Computed values

When Mo substituting for Nb (next to 12 Nb, 1 Pd and 1 W) in Nb6WPd (I4/mmm) (1 in 24) is calculated with PBEsol, the density of states N(E) averaged over approximately EF ± 0.4 eV is 0.838 states/eV per atom. We ran BEEF-vdW on the Sr6ZnBi2(10-10) surface (P-62m, #189) (thickness t = 15.3 Å) and found that its density of states N(E) averaged over approximately EF ± 0.2 eV is 0.608 states/eV per atom. We ran r2SCAN on Zr2Mn3Ge4 (Fmmm, #69) (remark: doubtful: it includes the strain energy of another functional's geometry) and found that its heat of formation is -0.41 eV/atom. We ran PBEsol on the CuBiO3(100) surface (Pnma, #62) (thickness t = 9.9 Å) and found that its mean nearest-neighbour distance is 1.933 Å, its vertical distance between the film's topmost and bottommost nuclei is 8.014 Å and its shortest interatomic contact is 1.823 Å. We ran r2SCAN on a neutral Sb-on-Ag antisite in FrRb2Ag3Sb2 (R-3m) (32-atom cell) and found that its mean outward relaxation of the nearest neighbours around the defect is 0.404 Å and its maximum displacement of a host atom from its unrelaxed position is 0.405 Å. We ran PBEsol on the Mn2RuSn(110) surface (F-43m, #216) (thickness t = 6.4 Å) and found that its mean nearest-neighbour distance is 2.550 Å, its vertical distance between the film's topmost and bottommost nuclei is 5.181 Å and its shortest interatomic contact is 2.435 Å. When a neutral Al-on-Pd antisite (Al_Pd) in Ca2Pt3PdAl4 (P-4m2, #115) (40-atom host supercell, chemical potentials taken from the elemental phases) is calculated with r2SCAN, the defect formation enthalpy ΔHf is 1.45 eV. When neutral interstitial In (In_i) in ordered MgIn4.5Ga0.5 (P4/mmm, #123) (24-atom host supercell, chemical potentials taken from the elemental phases) is calculated with optB88-vdW (remark: doubtful: it includes the strain energy of another functional's geometry), the defect formation enthalpy ΔHf is 1.01 eV. When the Cu11Al(10-10) surface (P-62m, #189) (thickness t = 7.6 Å) is calculated with r2SCAN, the workfunction is 4.43 eV. When RuAl2 (Fddd, #70) is calculated with N12-SX, the theoretical largest Eg near the Fermi energy is 0.774 eV and the theoretical E_gap (HOMO-LUMO) is 0.774 eV. In the lab, it shows a band gap of 0.3 eV (polycrystal, 95% dense, Arrhenius fit of resistivity above 500 K). We ran r²SCAN+D4 on a neutral Be-on-Zn antisite (Be_Zn) (site 2 of 3) in Be2Zn3Se5 (R3m, #160) (40-atom host supercell, chemical potentials taken from the elemental phases) and found that its defect formation enthalpy ΔHf is -0.25 eV. We ran HISS+SOC on the Y3Au4Ga2(001) surface (C2/m, #12) (thickness t = 7.7 Å) and found that its density of states N(E) averaged over approximately EF ± 0.2 eV is 0.503 states/eV per atom. When a Fe-on-Cu substitution (Fe_Cu) in wurtz-stannite Cu2HgSiSe4 (1 out of 8) is calculated with HSE06, the theoretical largest Eg near the Fermi energy is 0.454 eV, the theoretical E_gap (HOMO-LUMO) is 0.289 eV, the total spin magnetic moment of the cell is 3 μ_B and the largest atomic spin magnetic moment is 2.847 μ_B. When Na2PbI4 (Cmmm) is calculated with optB88-vdW (remark: doubtful: it includes the strain energy of another functional's geometry), the heat of formation is -1.45 eV/atom. We ran r2SCAN on In2V2O7 (C2/m, #12) and found that its lowest zone-center optical phonon frequency (negative if imaginary) is 122.1 1/cm. When Mo substituting for V in VRu2Si (P4/mmm) (1 in 8) is calculated with HISS (remark: doubtful: the cell isn't fully relaxed), the density of states N(E) averaged over approximately EF ± 0.4 eV is 0.091 states/eV per atom, the spin polarization near the Fermi level is 68.16 %, the total spin magnetic moment of the cell is 8.965 μ_B and the largest atomic spin magnetic moment is 1.686 μ_B.